Simulation summary

lithium zirconium tungsten oxide (Li2ZrWO6) in R3, (0001) in-plane biaxial strain of -4.5% by GW (G0W0 from PBEsol) → calculated direct band gap 4.687 eV
Mg3BiH3 in Pm-3m by DFT-PBEsol → E_f 0.3 eV per atom
strontium lanthanum gallate in I4mm, (110) in-plane biaxial strain of +1.5% by vdW-DF-cx → volume per atom 14 A^3/atom
lutetium orthoaluminate in R3c by DFT-PBE (remark: without LO-TO splitting) → top zone-centre optical mode 715 cm⁻¹
cuprite (dicopper oxide), +1.5% [111] uniaxial strain by rigid-ion Morse (force field) (remark: without LO-TO splitting) → top zone-centre optical mode 704 cm⁻¹; vs observed: unstrained Cu2O (cuprite, Pn-3m): highest zone-centre phonon 605 cm⁻¹ (single crystal, infrared reflectance with Kramers-Kronig transformation)
copper aluminum gallium oxide (Cu2AlGaO4) in Imm2 by DFT (LDA) → calculated direct band gap 1.565 eV
tantalum niobium tungsten boride (Ta2Nb2WB5) in R-3m, at the lattice parameters of Ta2Nb2WC5 by PW91 → calculated band gap Eg 0.0 eV
CdZn2O3 in Imm2, -0.75% biaxial strain in the (001) plane by PET-MAD-S 1.6 (machine-learned potential) (remark: without LO-TO splitting) → top zone-centre optical mode 545 cm⁻¹
Pt4GeV in P-6m2 by DFT (LDA) → net spin moment 0.2 μB/atom
rocksalt zirconium mononitride by DFT (LDA) → volume per atom 12 A^3/atom; vs observed: volume 11.99 Å³/atom (diffraction)
silver hydrogen fluoride in R-3m, pressure: 12 GPa by PBE+SOC → calculated band gap Eg 1.5 eV
Hf3Ti3C4 in P3m1, at 16 GPa by DFT-PBEsol → calculated band gap Eg 0.0 eV